{"formula": "As2 Ba1 Ni2", "sg": "No. 12", "xc": "r²SCAN", "density of states within about 0.4 eV of the Fermi level [states/eV per atom]": 0.646}
{"formula": "TaSSe", "case": "sheet", "xc": "LDA", "calculated band gap [eV]": 0.00}
{"formula": "LiScSe2", "sg": "P-6m2", "xc": "PBEsol", "volume [Å³ per atom]": 23.6}
{"formula": "cesium hexabromotungstate(IV) (Cs₂WBr₆)", "sg": "No. 225", "lab value": "formation enthalpy = -1132 kJ/mol (single crystal, 298 K)", "xc": "PBE", "energy of formation [eV per atom]": -1.21}
{"formula": "cubic perovskite potassium tin iodide", "xc": "PBE", "volume [Å³ per atom]": 49.2}
{"formula": "Co2 Ir2 Pt1 Ru1", "sg": "No. 6", "case": "1 + 1 superlattice", "xc": "SevenNet-l3i5 (machine-learned potential)", "volume [Å³ per atom]": 13.7}
{"formula": "Ba1 Cl4 Sr1", "sg": "No. 59", "case": "2 + 2 superlattice", "xc": "LDA", "remark": "doubtful", "hole mass (harmonic mean over directions) [m_e]": 1.035}
{"formula": "omega-tungsten diboride", "lab value": "volume = 8.91 Å³/atom (diffraction)", "xc": "PBEsol", "volume [Å³ per atom]": 9.1}
{"formula": "Al1 As1 Ga1 P1", "sg": "No. 160", "case": "2 + 2 superlattice", "xc": "MACE-MPA-0 (machine-learned potential)", "energy of formation [eV per atom]": -0.47}
{"formula": "Hf1 Mo1 Si4 Ti1 W1", "sg": "No. 6", "case": "2 + 2 superlattice", "xc": "PBE", "density of states within about 0.4 eV of the Fermi level [states/eV per atom]": 0.503}
{"formula": "Mo2 N2 Ru1 Ti1", "sg": "No. 44", "xc": "r²SCAN", "density of states within about 0.4 eV of the Fermi level [states/eV per atom]": 0.524}
{"formula": "molybdenum ditelluride (MoTe₂)", "case": "2D form, two layers, turned 180°, Te over a hollow", "xc": "PBEsol", "calculated band gap [eV]": 1.14}
{"formula": "Al2 Ge1 Si1 Y2", "sg": "No. 12", "case": "2 + 2 superlattice", "xc": "rSCAN", "calculated band gap [eV]": 0.00}
{"formula": "bismuth(III) sulfide (Bi₂S₃)", "case": "2D form, two layers, parallel, S over Bi", "xc": "HSE06@PBE", "calculated smallest direct gap [eV]": 1.475}
{"formula": "molybdenum diboride (MoB₂)", "sg": "No. 194", "lab value": "MoB2 (phase not stated): Young's modulus = 569 GPa", "xc": "PET-MAD-S 1.6 (machine-learned potential)", "shear modulus (Hill average) [GPa]": 199.5, "Young's modulus (Hill average) [GPa]": 472.2, "elastic constant C11 [GPa]": 502.1, "elastic constant C12 [GPa]": 100.8, "elastic constant C13 [GPa]": 127.6, "elastic constant C33 [GPa]": 523.3}
{"formula": "Se1 Te2 Y2", "case": "2D form, two layers, parallel, Te over Y", "xc": "LDA", "electron affinity [eV]": 5.27}